DFT results

| compound | space group | case | functional | remark | result | experiment |
|---|---|---|---|---|---|---|
| sodium tin oxide (Na4SnO3) | Cc | - | r2SCAN+rVV10 | - | cell volume per atom 16.3 Å^3/atom | - |
| ZnSe–ZnS alloy (40% ZnS) doped with Li to 10^16 cm⁻³, grown at 825 °C, anion share 1 and a hydrogen partial pressure of 10^−1 bar, with a post-growth anneal at 500 °C | - | - | r2SCAN | hydrogen from H2 or its compound with the anion, whichever gives it the lower chemical potential | base-10 logarithm of the hole concentration per cm³ 16.99; log₁₀(solubility/cm⁻³) 20.08; chemical potential excess over saturation -1.36 eV | - |
| PdS6Cl2 | Cmce | (010) surface | r2SCAN+rVV10 | - | ionization energy (IE) calculated with a semilocal XC functional 6.72 eV; electron affinity Eea calculated with a semilocal XC functional 5.80 eV | - |
| actinium thorium nitride (AcTh3N5) | P3m1 | - | DFT (r2SCAN) | - | magnetic moment 0.00 Bohr magnetons per atom | - |
| (10-10)-oriented hcp Ag surface | P63/mmc | - | DFT (r2SCAN) | - | E_vac − EF 4.38 eV | Ag (phase not stated): work function 4.26 eV (relatively uncertain, photoemission) |
| Heusler MnNi2Sb | Fm-3m | - | DFT (r2SCAN) | - | highest magnetic moment on any atom 3.86 μB; magnetization 0.92 T; modulus of the electron spin polarization P(EF) 20 %; FM stabilisation energy against the most favourable competing order 8 meV per magnetic atom | saturation moment per atom 0.8175 μB (low-temperature magnetization) |
| CaZn2P2 | P-3m1 | - | the study of doping limits (r2SCAN+rVV10, against HSE06's band edges) | - | p-type doping limit above the VBM -0.83 eV; upper limit of the Fermi level under n-type doping, measured down from the CBM 0.10 eV | - |
| yttrium scandium aluminum oxide (YScAl2O6) | Pmn21 | - | DFT (r2SCAN) | - | formation energy -3.59 eV per atom | - |
| La2NiIn intermetallic | Cmcm | - | DFT (r2SCAN) | - | cell volume per atom 27.2 Å^3/atom | - |
| Ba2Pd2Zn intermetallic | C2/c | - | DFT (r2SCAN) | - | formation energy -0.53 eV per atom | - |
| manganese ruthenium arsenide (MnRuAs) | P-62m | - | DFT (r2SCAN) | - | lowest antisite pair formation energy 0.99 eV | - |
| KScO2 | R-3m | - | NEVPT2 | - | Cr³⁺ ⁴T2 band energy 1.92 eV; ⁴A2→⁴T1(F) transition energy of Cr³⁺ 2.91 eV | - |